Computed values

Calculations on tetragonal Al4CuNbRuTi (P-4m2, tetragonal) (uniaxial strain ∥ [100]: +3%, transverse dimensions constant) with DFT (PBE) yield a mean nearest-neighbour (NN) spacing of 2.748 Å, a minimum first-shell distance around Nb of 2.743 Å and a largest Nb–ligand distance in the first coordination shell of 2.917 Å.

Calculations on trigonal AlIn2N3 (P-3m1, trigonal) (ε_[11-20] = +2.4%, uniaxial) with MACE-MPA-0 (machine-learned potential) yield a strain energy per atom of 4.660 meV/atom and a uniaxial tensile stress (negative in compression) of 5.302 GPa.

Calculations on hexagonal Br2PPbSc (P-6m2, hexagonal) (at a pressure of 4.5 GPa) with DFT-LDA (remark: without LO-TO splitting) yield a highest Γ-point phonon frequency of 458 cm-1.

With HSE06@PBE, we obtain for monoclinic Ga3InO6 (Cm, monoclinic) (+3.6% (100) biaxial strain) a calculated band gap Eg of 2.88 eV. Measurements on (In0.25Ga0.75)2O3 (alloy) find a band gap of 4.55 eV (PLD film).

With HSE06 hybrid DFT, we obtain for cubic BaFeH6Zn (F-43m, cubic) a calculated minimum vertical band gap of 2.588 eV.

Calculations on tetragonal As2B4PSb (P-42m, tetragonal) with GFN1-xTB (tight binding) (remark: without LO-TO splitting) yield a highest Γ-point phonon frequency of 748 cm-1.

Calculations on rhombohedral AlIn2N5Y2 (R-3m, rhombohedral) (+3% (0001) biaxial strain) with DFT (PBEsol) yield a cell volume per atom of 12.9 Å³/atom.

With DFT-LDA, we obtain for L12 GaNi3 a near-Fermi-level density of states (DOS, window half-width ≈ 0.2 eV) of 1.103 states/eV per atom, a ⟨vF⟩ of 2.197 10⁵ m/s, a DOS spin polarization near EF of -18.66 % and a largest single-site spin moment (m_max) of 0.177 Bohr magnetons.

Calculations on rhombohedral AlGaIn2O6 (R3, rhombohedral) with PET-MAD-S 1.6 (machine-learned potential) yield a c44 of 82.01 GPa.

With GFN1-xTB (tight binding), we obtain for γ-Si3N4 (Fd-3m) (at 20 GPa) a ΔH relative to I-43d of -201.5 meV/atom.

With DFT (PBE), we obtain for cubic C2NbV (Fd-3m, cubic) an E_f of -0.52 eV/atom.

With DFT (PBE), we obtain for CuGaO2 (P3m1) a cell volume per atom of 12.6 Å³/atom. Measurements on CuGaO2 (R-3m) find a volume of 11.32 Å³/atom (diffraction).

With PBE+D3(BJ), we obtain for TiReSe4 (P21/m) a cell volume per atom of 20.3 Å³/atom.

Calculations on Ga3Al2Sb5 (R3m) (at 1.5 GPa) with DFT (PBE) (remark: doubtful: the gap is so narrow that the bands may be inverted) yield a hole conductivity effective mass (directional harmonic mean) of 0.061 m_e.

Calculations on cubic As3In4P (P-43m, cubic) with PET-OMat-S (machine-learned potential) yield a lowest zone-center optical phonon frequency (negative if imaginary) of 54.42 cm-1.

Calculations on tetragonal InO6Sn2Ta (P4/mmm, tetragonal) with r2SCAN+rVV10 yield an E_f of -1.88 eV/atom.